DFT results

NaSn2As2 (11-20) in R-3m, rhombohedral, 4.1-Å-thick slab | PBEsol (remark: doubtful: it includes the strain energy of another functional's geometry) | E_surf: 0.6 J/m2
willemite-II Si3N4, C replacing N (C_N), 1-in-16 replacement | SCAN (remark: doubtful: it includes the strain energy of another functional's geometry) | ΔE_sub: 3.2 eV
tetragonal rutile SnO2 (1 0 0), 9.7-Å-thick slab | PBE+D3(BJ) | ionization potential: 8.1 eV [measured: SnO2 (rutile, P42/mnm): ionisation energy 8.5 eV]
B2 CoGa, Cu replacing Ga (Cu_Ga), 1-in-16 replacement | PBE | lattice parameter a: 2.878 Å | average bond length at the dopant site (8 nearest neighbors): 2.524 Å | relative change in volume per atom: -0.452 %
Ni3Fe, thin film exposing the (111) face, t ≈ 10 Å, outermost Ni atoms replaced with Pt | revPBE | magnetic moment per atom: 1.1 Bohr magnetons per atom
Ga6Te2SSe3, two-dimensional structure | HSE06 (remark: doubtful) | ionization potential: 6.0 eV
LiFeP (1 0 0) in P4/nmm, tetragonal, 5.5-Å-thick slab | SevenNet-0 (machine-learned potential) | E_surf: 1.2 J/m2
PbHgTe2 in P3m1, trigonal, two-dimensional structure, 1 monolayer | r2SCAN+D3(BJ) | energy of cleavage: 0.3 J/m2